Computed values

CoRhNiAl3 (P4mm) / DFT (LDA) / computed band gap Eg 0.00 eV
ordered GaP₀.₂₅As₀.₇₅ (R3m) / PBE+D3(BJ) / computed band gap Eg 0.74 eV; vs lab value: GaP0.25As0.75 (alloy, F-43m): band gap 1.72 eV (film, photoluminescence)
Rb2TeCl3I3 (R3m), on the lattice of Cs2TeCl3I3 / DFT-PBEsol / computed band gap Eg 1.88 eV
Cd₂HgSeTe₂ (P3m1), +0.75% equibiaxial strain in (0001) / PBEsol0 / computed band gap Eg 0.94 eV
rock-salt GaN / DFT-HSE06 / computed band gap Eg 1.87 eV; vs lab value: GaN (2H, P63mc): band gap 3.4 eV
1H-CaAlSi, biaxially strained by +1.5% in the (0001) plane, cell otherwise fixed / DFT-r2SCAN / computed band gap Eg 0.00 eV; vs lab value: unstrained CaAlSi (P-6m2): band gap 0 eV (a metal, no gap)
TiSn₃O₈ (C2/m) / LAK / computed band gap Eg 2.67 eV
PtCu3 (Pm-3m) / revTPSS / computed band gap Eg 0.00 eV; vs lab value: band gap 0 eV (ordered L1_2, metallic, no gap)